Computed values

* Mg2BiI (space group I-42d, tetragonal): DFT-PBE average volume per atom 38.7 Å³/atom
* yttrium hafnate (space group P2_1, monoclinic): DFT-r2SCAN mass density 7.75 g/cm3, energy relative to competing phases 68 meV/atom, cohesive energy (E_coh) 7.51 eV/atom
* LuYAl2O6 (space group Pmn21): DFT-r2SCAN average volume per atom 10.1 Å³/atom
* Na4MoO5 (space group C2/c, monoclinic): DFT-PBE mass density 3.37 g/cm3, energy relative to competing phases -61 meV/atom, cohesive energy (E_coh) 4.50 eV/atom
* UCoIrAlSi (space group P4/nmm): DFT-r2SCAN mass density 11.08 g/cm3, cohesive energy (E_coh) 5.83 eV/atom, Fermi-level density of states 0.727 per eV per atom
* Sn2(PO4)I (space group Ama2, orthorhombic): r2SCAN+rVV10 net spin moment 0.00 Bohr magnetons per atom
* Nb2Ru5SnB2 (space group P4/mbm, tetragonal): DFT-PBE computed band-gap energy 0.00 eV
* lithium fluoride (space group Amm2, orthorhombic): DFT-r2SCAN average volume per atom 9.6 Å³/atom [measured: LiF (Fm-3m): volume = 8.17 Å³/atom (diffraction)]
* Zn2FeO3 (space group Cmc2_1, orthorhombic), start: HSE06: spin-polarised G₀W₀@HSE06 E(lowest unoccupied d) − E_CBM (G₀W₀/HSE06) 3.25 eV
* K2Al2Si3O10·2H2O (space group Fdd2): DFT-r2SCAN r2SCAN high-frequency relative permittivity 2.16
* MnPd2O6 (space group Pm, monoclinic): r2SCAN+U (remark: the magnetic order is undecided) maximum atomic magnetic moment μ_max 2.75 μB, magnetization 0.36 T, energy gain of the FM state over the most stable alternative spin configuration 0.0 meV per magnetic atom
* Cu2MgO4 (space group I4_1/a, tetragonal): r2SCAN+rVV10 mass density 5.39 g/cm3, energy relative to competing phases 6 meV/atom, cohesive energy (E_coh) 4.40 eV/atom
* CoPdP (space group P4/nmm): DFT-r2SCAN net spin moment 0.00 Bohr magnetons per atom
* CdGa4Sb4S (space group R3m): r2SCAN+rVV10 B_0 56 GPa
* CsRbNaSb (space group F-43m, cubic): DFT-HSE06 computed band-gap energy 1.47 eV
* PaCu2Ge2 (space group C2/m, monoclinic): DFT-r2SCAN maximum atomic magnetic moment μ_max 0.83 μB, magnetization 0.00 T, absolute value of the spin polarization at E_F 0.0 %, energy gain of the FM state over the most stable alternative spin configuration -13.6 meV per magnetic atom
* chalcopyrite-type CuPN2: DFT-r2SCAN mass density 5.31 g/cm3, energy relative to competing phases 26 meV/atom
* cubic K2TeCl6 (space group Fm-3m): DFT-HSE06 computed band-gap energy 3.11 eV
* Gd2MgSiO6 (space group P21/c): DFT-r2SCAN modulus of rigidity 109 GPa, modulus of elasticity 273 GPa
* bismuth bromide (space group Cmcm, orthorhombic): r2SCAN+D4 heat of formation -0.79 eV/atom [measured: BiBr3 (P21/c): formation enthalpy = -276 kJ/mol, or -0.715 eV per atom (at 298 K)]
* LuAgTe2 (space group P-42_1m, tetragonal): r2SCAN+rVV10 heat of formation -0.99 eV/atom
* (H3O)2NaAl3F12 (space group R-3m, rhombohedral): DD-r2SCANH lowest direct band-to-band transition energy minus band gap in DD-r2SCANH 0.04 eV
* NaCoF4 (space group P21/c): r2SCAN+U current spin polarization along the optimal direction 0.0 %, max. AM spin splitting 0.00 eV, mean altermagnetic band splitting 0.000 eV, E(lowest non-altermagnetic order) − E(lowest altermagnetic order) -0.3 meV per magnetic atom
* Cs2AgF5 (space group F222, orthorhombic): DFT-HSE06 computed band-gap energy 2.15 eV